Calculated properties

CuInSe2 (copper indium selenide) [R3m] | PBE | N(E) within ~0.4 eV of EF 0.178 states/eV per atom
paradamite (HZn2AsO5) | LDA | formation energy per atom -1.55 eV/atom [lab value: HZn2AsO5 (Pnnm): formation enthalpy -1402 kJ/mol (powder, 298.15 K, acid-solution calorimetry in 5 N HCl)]
As1 Br1 V1 [P3m1], two-dimensional crystal, 2 layers | LDA (remark: doubtful) | workfunction 4.09 eV
CdHgBr4 [C2/m], sheet, 1 layer | r2SCAN+rVV10 | electron affinity 4.78 eV
Ba2PCl [R-3m], (11-20) surface, 9.1 Å film | LDA | VBM depth below vacuum 3.20 eV
In6Te2Se3S [Cm] | PBE+D3(BJ) | ρ 6.172 g/cm^3 | mean NN distance 2.712 Å | a-axis length 11.96 Å | b-axis length 4.212 Å | cell parameter along the c axis 13.80 Å | β angle of the conventional unit cell 110.2 degrees
wurtzite cadmium(II) telluride [P63mc], (10-10) surface, 16.2 Å film | HSE06@PBE | VBM depth below vacuum 5.72 eV [lab value: CdTe (F-43m): ionisation energy 5.8 eV]
Bi1 Cu4 P3 S4 [Pm] | PBEsol | formation energy per atom -0.19 eV/atom
ZrTe5 (zirconium pentatelluride), neutral V_{Te} (next to 1 Te and 2 Zr) in a sheet, 36-atom cell, Zr-rich | MACE-MPA-0 (machine-learned potential) | formation enthalpy 0.18 eV
S4 Ta1 W1 [P-6m2], neutral W_{Ta}, 24-atom cell, from the pure elements | PBE+D3(BJ) | formation enthalpy 0.61 eV
C1 Mg1 Ni3 [Pm-3m], neutral V_{Mg}, 35-atom cell | PBE | average nearest-neighbor outward relaxation at the defect site -0.067 Å | displacement d_max of the most displaced host atom 0.074 Å
Ta2NbN3 [P-62m], (10-10) surface, 9.0 Å film | PBE | workfunction 4.73 eV
As5 Ga2 In3 [R3m], (11-20) surface, 8.4 Å film | HSE06+D4 | VBM depth below vacuum 5.33 eV
BaTeO3 (barium tellurite) [P21/m] | r²SCAN | formation energy per atom -2.15 eV/atom
rock-salt CrN [Fm-3m], (110) surface, 4.3 Å film | PBE+D2 (remark: not the ground state; doubtful: it includes the strain energy of another functional's geometry) | specific surface energy 2.53 J/m²
cubic strontium titanium oxide [Pm-3m], neutral V_{Sr}, 40-atom cell, from the pure elements | TPSS (remark: doubtful: it includes the strain energy of another functional's geometry) | formation enthalpy 8.77 eV